First-principles data

Formula, Space group, Case, Functional, Remark, Result, measured
C15 CaIr2, Fd-3m, -, vdW-DF-cx, -, ΔEf -0.41 eV atom⁻¹, -
Ge2STe, Pm, ε_biax = +0.8% in the (100) plane, PET-OMat-S (machine-learned potential), -, mean atomic volume 27.1 Å3/atom, -
AuSbPI, Pmc21, -, PBE+D3(BJ), -, calculated VBM–CBM gap 0.00 eV, -
HfTi3O8, Immm, +2% uniaxial strain parallel to [010], GFN1-xTB (tight binding), -, "strain energy 2.800 meV/atom; σ (uniaxial, tension positive) 4.510 GPa", -
Co3Pd5Ni2, P3m1, +1.5% uniaxial strain parallel to [11-20], PBE, -, total magnetic moment per atom 0.84 μB/atom, -
CaHfPd10, P6/mmm, -, vdW-DF2, doubtful: it includes the strain energy of another functional's geometry, ΔEf -0.17 eV atom⁻¹, -
Pd, Fm-3m, -, LDA, -, mean atomic volume 14.1 Å3/atom, volume 14.71 Å³/atom (diffraction)
Pb2TiVS6, Pmm2, ε_biax = +0.8% in the (001) plane, PET-OMat-S (machine-learned potential), doubtful: it relaxed to a cell whose proportions differ from the given one's by over 8%, strain energy 0.829 meV/atom; mean in-plane stress σ∥ (positive = tensile) 0.663 GPa, -